First-principles data

formula; symmetry; case; functional; remark; result; measured
fluorite-type SrCl2; Fm-3m; -2.4% biaxial strain in the (111) plane; GLLB-SC; -; calculated band-gap energy 9.35 eV; unstrained SrCl2 (Fm-3m): band gap = 7.5 eV
ScInGa2N4; C2/m, No. 12; -; GGA-PBEsol; -; calculated band-gap energy 1.56 eV; -
AgCu2PSe4; I-42m; -; GGA-PBEsol; -; "shear modulus (VRH average) 20.65 GPa; Hill-averaged Young's modulus 56.42 GPa; stiffness matrix element C11 92.53 GPa; stiffness matrix element C12 64.79 GPa; stiffness matrix element C13 60.55 GPa; stiffness matrix element C33 79.72 GPa"; -
MgSnP2O8; C2/m; -1% biaxial strain in the (100) plane; r2SCAN meta-GGA; without LO-TO splitting; top zone-centre optical mode 1252 cm-1; -
K2HSeI; P21/m, No. 11; -; r2SCAN meta-GGA; -; E_f -1.22 eV/atom; -
Ba2AgO2Br; R-3m; -; r²SCANh; -; calculated band-gap energy 3.78 eV; -
BaTiO3; Amm2, No. 38; under +1.5% shear between [010] and [001]; GGA-PBEsol; -; calculated direct band gap 2.425 eV; unstrained BaTiO3 (tetragonal, P4mm): smallest direct gap = 3.05 eV (single crystal, 298 K, from k^2 extrapolation, optical absorption edge)
Ga3AlP2As2; Cm, No. 8; -; DFT-LDA; -; atomic volume 21.0 Å^3/atom; -
CsRbBr2; P-6m2; 1 + 1 superlattice; GGA-PBEsol; -; maximum zone-centre phonon frequency ω_max of the modelled cell 94.60 cm-1; -
MoPt4; I4/m, No. 87; -0.5% equibiaxial strain in (001); WC; -; electronic density of states near the Fermi level (within about 0.2 eV) 0.924 states/eV per atom; -
Cs3LaY2S6; Cm, No. 8; -; r2SCAN meta-GGA; doubtful; directionally averaged hole effective mass (harmonic mean) 0.841 mₑ; -
ZrMoN; P4/nmm, No. 129; -; SCAN; -; E_f -1.32 eV/atom; -
RhIn2; Fm-3m; on the lattice of AuIn2; BEEF-vdW; -; "electronic density of states near the Fermi level (within about 0.2 eV) 0.688 states/eV per atom; mean Fermi velocity ⟨v_F⟩ 6.496 10⁵ m/s; ħω_p (directional average) 5.801 eV; (ρλ)_avg over directions 10.79 10⁻¹⁶ Ω m²"; -
RbLi2As; Fm-3m, No. 225; -; GGA-PBEsol; -; directionally averaged hole effective mass (harmonic mean) 0.244 mₑ; -
BaCu2GeS4; P3121; +1.6% biaxial strain in the (0001) plane; revPBE0; -; calculated direct band gap 3.149 eV; unstrained BaCu2GeS4 (P3121): band gap = 2.47 eV (powder)
CoB; Pnma; +1.6% biaxial strain in the (001) plane; rev-vdW-DF2; -; calculated band-gap energy 0.00 eV; unstrained CoB (Pnma): band gap = 0 eV (a metal, no gap)
Mn6Se4TeS; Cm, No. 8; -; DFT-LDA; -; "electronic density of states near the Fermi level (within about 0.4 eV) 0.421 states/eV per atom; DOS spin polarization near E_F -75.21 %; largest on-site spin moment 4.846 μB"; -
TiSi2C3; P3m1, No. 156; at 5 gigapascals; GW (G0W0@PBE); -; calculated band-gap energy 1.73 eV; -
PCl3; P63, No. 173; at 1.5 gigapascals; r²SCAN+D3(BJ); without LO-TO splitting; top zone-centre optical mode 501 cm-1; -
RbBrF2; P63/mmc, No. 194; -; HISS; -; atomic volume 27.4 Å^3/atom; -
WCu2Al; P4/mmm, No. 123; -; GGA-PBEsol; without LO-TO splitting; top zone-centre optical mode 304 cm-1; -
Hf2TiS2Se4; P3m1, No. 156; -4.5% equibiaxial strain in (0001); rev-vdW-DF2; -; electronic density of states near the Fermi level (within about 0.2 eV) 0.195 states/eV per atom; -
Cs4AuCuAs2; C2/m, No. 12; at 4 gigapascals; PBEsol+D3; -; atomic volume 28.3 Å^3/atom; -
La2NiGa; P4/mmm, No. 123; -; r2SCAN meta-GGA; -; "ρ 6.898 g/cm³; mean NN distance 3.125 angstrom; cell length a 3.629 angstrom; c 7.427 angstrom; average distance from the La site to its 14 nearest neighbors 3.378 angstrom"; -